Simulation summary

[CHGNet 0.3.0 (machine-learned potential)] CuPt-ordered InGaSb2 (R3m) (remark: without LO-TO splitting): highest optical phonon frequency at Γ = 146 cm-1
[r²SCAN+rVV10] Mn5FeSi2 (Amm2) (remark: doubtful: it includes the strain energy of another functional's geometry): E_f = -0.19 eV per atom
[DFT (PBE)] cubic KHgCl3 (Pm-3m): E_f = -1.11 eV per atom; vs experiment: KHgCl3 (phase not stated): formation enthalpy -671.1 kJ/mol
[DFT (PBE)] CsCl-type IrGa (Pm-3m): V/N = 14.3 Å³ per atom; vs experiment: volume 13.55 Å³/atom (diffraction)
[DFT (PBE)] cubic Zr4Co4Sb3P (P-43m): bulk elastic modulus = 141 GPa
[MACE-MPA-0 (machine-learned potential)] tetragonal BaSrNb2O6 (P4/mmm): V/N = 13.9 Å³ per atom
[PET-MAD-S 1.6 (machine-learned potential)] tetragonal ordered Sc0.5In0.5N (P4/mmm) (remark: without LO-TO splitting): highest optical phonon frequency at Γ = 519 cm-1
[GFN1-xTB (tight binding)] 2H-WSSe (P63mc): calculated Eg (direct) = 2.082 eV; vs experiment: WSSe (alloy, P63/mmc): optical gap 1.77 eV (1 layer, micro-photoluminescence peak)